{"formula": "Nb2CS2", "case": "tantalum at the niobium position in a sheet, 1 of 14 replaced", "xc": "GGA-PBE", "workfunction [eV]": 5.49}
{"formula": "tetragonal LaCuSb2 (100) surface", "sg": "P4/nmm, tetragonal", "case": "6.6 Å slab", "xc": "GGA-PBE", "surface energy γ [J m⁻²]": 0.81}
{"formula": "Au", "sg": "Fm-3m", "case": "(001) surface, 4.1 Å film", "xc": "GGA-PBEsol", "workfunction [eV]": 5.39, "measured": "work function = 5.47 eV (fcc, single crystal, (001) face)"}
{"formula": "orthorhombic GdY5", "sg": "Amm2, orthorhombic", "xc": "r²SCAN", "magnetic moment per atom [μB/atom]": 1.84}
{"formula": "rhombohedral PdBr2", "sg": "R-3m, rhombohedral", "case": "free-standing 2D crystal, number of layers: 3", "xc": "r²SCAN", "density of states N(E) averaged over approximately E_F ± 0.2 eV [states/eV per atom]": 1.828}
{"formula": "tetragonal RuCoSi2", "sg": "P4/mmm, tetragonal", "xc": "GGA-PBE", "incompressibility [GPa]": 234}
{"formula": "rhombohedral ordered SnS1.25Se0.75", "sg": "R3m, rhombohedral", "case": "gallium at the tin position (next to 4 S and 2 Se), 25% Ga-doped", "xc": "r2SCAN+D3(BJ)", "theoretical largest gap near E_F [eV]": 0.600, "theoretical energy of the lowest unoccupied state relative to the highest occupied state [eV]": 0.000, "measured": "undoped SnS1.25Se0.75 (alloy, P-3m1): optical gap = 1.71 eV (300 K, piezoreflectance)"}
{"formula": "trigonal TiSnSi2O8", "sg": "P3m1, trigonal", "xc": "GGA-PBEsol", "formation enthalpy [eV per atom]": -2.47}
{"formula": "orthorhombic CaMg (100) surface", "sg": "Cmmm, orthorhombic", "case": "3.9 Å slab", "xc": "GGA-PBE", "surface energy γ [J m⁻²]": 0.59}
{"formula": "half-Heusler MnCoTe", "case": "nickel at the cobalt position, 1 of 8 replaced", "xc": "GGA-PBEsol", "substitution energy [eV]": -0.06}
{"formula": "trigonal Zn3SSe2 (11-20) surface", "sg": "P3m1, trigonal", "case": "8.0 Å slab", "xc": "HSE06@PBE", "electron affinity χ [eV]": 3.58}
{"formula": "MgAgAs-type ScAuSn", "xc": "r²SCAN", "unit-cell parameter a [Å]": 6.464, "theoretical density [g/cm^3]": 8.867, "mean NN distance [Å]": 2.799, "average distance between Sn and its 4 nearest neighbours [Å]": 2.799, "measured": "a = 6.422 Å (MgAgAs type, X-ray powder diffraction)"}
{"formula": "RbK2TaO8", "sg": "I-4", "xc": "GW (G0W0@PBE)", "theoretical VBM–CBM gap [eV]": 6.26}
{"formula": "Al3GaO6", "sg": "R3", "case": "neutral O vacancy (site 1 of 2), 40-atom cell", "xc": "DFT-LDA", "theoretical largest gap near E_F [eV]": 2.888, "theoretical energy of the lowest unoccupied state relative to the highest occupied state [eV]": 2.888, "measured": "Al3GaO6 (alloy, R-3c): band gap = 7.88 eV (film, XPS energy-loss onset)"}
{"formula": "monoclinic VNbO4 (010) surface", "sg": "P2_1/c, monoclinic", "case": "7.1 Å slab", "xc": "GGA-PBE", "workfunction [eV]": 5.19}
{"formula": "alpha-quartz GeO2", "sg": "P3121", "case": "neutral Ge vacancy, 27-atom cell", "xc": "HSE06@PBE", "remark": "doubtful", "theoretical largest gap near E_F [eV]": 2.115, "measured": "undoped GeO2 (hexagonal, quartz type, P3121): band gap = 6.6 eV"}
{"formula": "monoclinic ordered Sc0.6In0.4N", "sg": "C2/m, monoclinic", "case": "carbon at the nitrogen position (site 1 of 3), 6.67% C-doped", "xc": "GGA-PBEsol", "unit-cell parameter a [Å]": 10.56, "cell parameter along the b axis [Å]": 3.235, "lattice parameter c [Å]": 7.882, "average distance from the dopant site to its 6 nearest neighbors [Å]": 2.271, "per-atom volume change ΔV/V_0 [%]": 0.751}
{"formula": "rhombohedral BiSbTe3", "sg": "R3m, rhombohedral", "case": "free-standing 2D crystal, number of layers: 2", "xc": "optB86b-vdW", "remark": "doubtful", "electron affinity χ [eV]": 4.49}
{"formula": "orthorhombic Ag2Se", "sg": "Cmcm, orthorhombic", "xc": "DFT-LDA", "theoretical VBM–CBM gap [eV]": 0.21, "measured": "Ag2Se (P212121): band gap = 0.2 eV (polycrystal)"}
{"formula": "orthorhombic ordered Zr0.5Ti0.5O2 (100) surface", "sg": "Pmn2_1, orthorhombic", "case": "7.8 Å slab", "xc": "vdW-DF-C09", "IP [eV]": 7.21}
{"formula": "Bi", "case": "slab cut parallel to the (0001) plane, roughly 8 Å in thickness, outermost Bi sites occupied by Sb", "xc": "HSE", "workfunction [eV]": 5.00}
{"formula": "monoclinic Si2GeN4 (010) surface", "sg": "P2_1/m, monoclinic", "case": "4.4 Å slab", "xc": "DFT-LDA", "surface energy γ [J m⁻²]": 2.97}
{"formula": "trigonal Li", "sg": "P-3m1, trigonal", "case": "substitutional scandium dopant, 1 of 72 replaced", "xc": "r²SCAN", "remark": "doubtful: it includes the strain energy of another functional's geometry", "substitution energy [eV]": 1.09}
{"formula": "Sn2Ge2S3Te", "sg": "Pm", "xc": "rev-vdW-DF2", "remark": "doubtful", "electron effective mass m* [mₑ]": 0.35}
{"formula": "hexagonal Pd2BiSb (11-20) surface", "sg": "P-6m2, hexagonal", "case": "6.3 Å slab", "xc": "MACE-MPA-0 (machine-learned potential)", "surface energy γ [J m⁻²]": 0.70}
{"formula": "breithauptite (NiSb)", "sg": "P63/mmc", "case": "Fe substituting for Ni, 25% Fe", "xc": "GGA-PBEsol", "unit-cell parameter a [Å]": 3.884, "lattice parameter c [Å]": 5.110, "average distance from the dopant site to its 8 nearest neighbors [Å]": 2.557, "per-atom volume change ΔV/V_0 [%]": -0.900}
{"formula": "CuPt-ordered InP0.5As0.5", "sg": "R3m, rhombohedral", "xc": "GGA-PBE", "remark": "doubtful: it includes the strain energy of another functional's geometry", "formation enthalpy [eV per atom]": -0.22}
{"formula": "SrMg2 Laves phase", "xc": "WC", "density of states N(E) averaged over approximately E_F ± 0.4 eV [states/eV per atom]": 0.763}
{"formula": "AuCu3-type YIn3", "sg": "Pm-3m", "case": "(111) surface, 5.3 Å film", "xc": "r2SCAN+rVV10", "remark": "doubtful: it includes the strain energy of another functional's geometry", "surface energy γ [J m⁻²]": 0.97}
{"formula": "Ag3In2BiO6", "sg": "C2/m", "case": "Al substituting for In, 1 in 6", "xc": "GGA-PBEsol", "substitution energy [eV]": -3.09}
{"formula": "hexagonal BaZnBO3F", "sg": "P-6, hexagonal", "case": "neutral missing fluorine atom, 28 atoms per supercell, pure elements as reference", "xc": "SevenNet-0 (machine-learned potential)", "energy of formation [eV]": 4.53}
{"formula": "trigonal Cs2Rb2IrCuC4", "sg": "P3m1, trigonal", "xc": "HSE03", "remark": "doubtful: it includes the strain energy of another functional's geometry", "energy of mixing ΔE_mix (reference states: Rb4IrCuC4 and Cs4IrCuC4, both in space group P-3m1) [meV per atom]": 4.860}